Task: estimate the PET-OMat-S (machine-learned potential) result for a 2D sheet of Nb1 S6 W2 (space group Cm) (layer count 1) (remark: doubtful: it includes the strain energy of another functional's geometry).
Answer: ΔH$_f$ -0.91 eV per atom

Task: estimate the HSE06@PBE result for a neutral O vacancy (next to 1 Hf and 1 Zr) in Hf3ZrO8 (space group I-42m) (24-atom cell).
Answer: theoretical largest eigenvalue gap in the neighborhood of the Fermi level 3.307 eV and theoretical occupied-unoccupied gap 1.893 eV

Task: estimate the HSE06+D3(BJ) result for the (110) surface plane of La1 O1 S1 (space group Cmce) (film thickness 5.4 Å).
Answer: theoretical bandgap energy 3.18 eV
In the lab, La1 O1 S1 (Cmce) shows an optical gap of 2.56 eV (the onset of absorption within the sulphur pairs, at an unstated temperature, by diffuse reflectance, on a powder).

Q: What does DFT-PBEsol give for Al1 B2 In1 P4 (space group Amm2)?
A: The directionally averaged hole effective mass (harmonic mean) is 0.262 m_0, the VRH shear modulus G is 63.52 GPa, the VRH-averaged elastic modulus E is 159.3 GPa, the highest phonon frequency at q = 0 for the cell used in the calculation is 657.2 cm⁻¹, the ν (Hill average) is 0.254 and the theoretical Vickers hardness (H$_v$, empirical model) is 9.592 GPa.